Sn3Se4 (C2/m) by r2SCAN meta-GGA => volume 28.0 Å³/atom
Pt2Hf2S3Se5 (P3m1), neutral missing Pt atom (next to 6 Se), 48-atom cell by DFT-LDA => computed gap between filled and empty levels 0.045 eV
FeMgLiO3 (C2), neutral missing Li atom, 36-atom cell by PBEsol+DMFT => largest lasting moment of a d shell in the paramagnet 4.654 μB, largest instantaneous moment of a d shell 4.689 μB
CrSi2-type tantalum digermanide, Ni replacing Ge (site 2 of 2), 5.56% Ni by r2SCAN meta-GGA => lattice constant a 4.941 Å, lattice constant c 6.769 Å, mean distance from the doped site to its 10 nearest neighbours 2.702 Å, change in volume per atom -0.875 %
Nb3B4 (C2/m), Ti replacing Nb (7-fold site), 1 in 15 by SG4 => density of states within about 0.4 eV of the Fermi level 0.293 states/eV per atom
(10-10)-oriented ZnPdY surface (P-62m), 12.5 Å film by DFT (PBEsol) => work function 3.28 eV
ZnCu2Mg4 (R-3m) by DFT (PBEsol) => density of states within about 0.2 eV of the Fermi level 0.296 states/eV per atom
(110)-oriented RuCr2V3 surface (P4/mmm), 8.2 Å film by HSE06 hybrid DFT => computed band gap 0.00 eV
(11-20)-oriented AgK2Rb3Sb2 surface (R-3m), 9.1 Å film by MS-B86bl => ionization potential 2.53 eV
AgSr4 (I4/m) by rev-vdW-DF2 => density of states within about 0.2 eV of the Fermi level 1.242 states/eV per atom
(110)-oriented YKFr2Br6 surface (Fm-3m), 16.5 Å film by HSE06 hybrid DFT => mean distance to the nearest neighbour 3.034 Å, distance between the film's outermost nuclei 15.85 Å, shortest distance between two atoms 2.716 Å
Ca3MgIn (Cmcm) by DFT (PBEsol) => formation energy -0.27 eV/atom
Sc5CO5 (C2/m) by HSE06 hybrid DFT (remark: doubtful: it includes the strain energy of another functional's geometry) => formation energy -2.99 eV/atom
Sn2V2S3Se5 (Cm), atomically thin sheet, 2 layers by HSE06+D3(BJ) => magnetic moment 0.17 μB/atom
(11-20)-oriented V2CGe surface (P63/mmc), 7.4 Å film by GAM => density of states within about 0.2 eV of the Fermi level 0.844 states/eV per atom
(010)-oriented NiSc2As surface (Amm2), 9.1 Å film by MACE-MPA-0 (machine-learned potential) => surface energy 1.43 J/m2
Ag5IrSc6 (C2/m), neutral Sc antisite on the Ag site (site 2 of 3), 36-atom cell by HISS => density of states within about 0.4 eV of the Fermi level 0.537 states/eV per atom
alpha-TeO2 (P41212), Ga substituting for Te, 1 in 8 by TASK => computed widest gap near the Fermi level 3.647 eV, computed gap between filled and empty levels 0.059 eV [expt.: undoped TeO2 (P41212): band gap 3.58 eV (powder, 295 K, diffuse reflectance)]
In3Y3Se5S (Cm) by PET-OMat-S (machine-learned potential) => shear modulus (Hill average) 16.08 GPa, Young's modulus (Hill average) 41.55 GPa, highest zone-centre vibration of the computed cell 223.2 cm⁻¹, energy of mixing from YInSe2 and YInS2 in the R3m structure 0.138 meV/atom, Poisson's ratio (Hill average) 0.292, longitudinal speed of sound in a polycrystal 3.308 km/s
(100)-oriented PtFe8 surface (I4/mmm), 4.3 Å film by HSE06 hybrid DFT (remark: doubtful: it includes the strain energy of another functional's geometry) => surface energy 2.02 J/m2
InRh2Ba, slab cut parallel to the (10-10) plane, about 12 Å thick (on the ordered crystal's own axes) by DFT (PBEsol) => work function 3.16 eV
orthorhombic zinc germanium nitride (Pna21) by HSE06 hybrid DFT => computed band gap 3.17 eV [expt.: band gap 3.3 eV (orthorhombic, direct)]
PdSO4 (palladium sulfate) (C2/c), As replacing O (site 2 of 2), 1 in 32 by HSE06 hybrid DFT => computed widest gap near the Fermi level 2.010 eV, computed gap between filled and empty levels 2.010 eV, net spin moment of the cell 1 μB, largest spin moment on one atom 0.402 μB
L12 Co3Ta (Pm-3m), Bi replacing Ta, 1 in 8 by r2SCAN meta-GGA => substitution energy 3.28 eV
AgBaSi (P213), La replacing Ba, 1 in 8 by HSE06 hybrid DFT => density of states within about 0.4 eV of the Fermi level 0.382 states/eV per atom
Ir2Nb2Ca (I4/mmm), Pd replacing Ir, 1 in 10 by TM => density of states within about 0.4 eV of the Fermi level 0.567 states/eV per atom
AlGa3In4As8 (Pm), neutral missing Ga atom (site 1 of 3), 32-atom cell, from the pure elements by r²SCAN+SOC (remark: doubtful: it includes the strain energy of another functional's geometry) => formation energy 3.66 eV
GaIn7Se8 (R3m) by vdW-DF => volume 33.1 Å³/atom
(11-20)-oriented AlMn4C2As surface (P-6m2), 7.3 Å film by DFT (PBEsol) => magnetic moment 0.91 μB/atom
Ge4SSe2Te (Pm), sheet, 3 layers by OFR2 (remark: doubtful) => electron affinity 3.48 eV
Hf3CN2 (P-1), neutral missing Hf atom (site 1 of 4), 24-atom cell, from the pure elements by PET-OMAD-S (machine-learned potential) => formation energy 4.50 eV
Zn6GeO8 (Fm-3m) by DFT (PBEsol) => highest zone-centre vibration of the computed cell 581.5 cm⁻¹, Poisson's ratio (Hill average) 0.333, longitudinal speed of sound in a polycrystal 6.232 km/s, transverse speed of sound in a polycrystal 3.116 km/s, elastic Debye temperature 478.7 K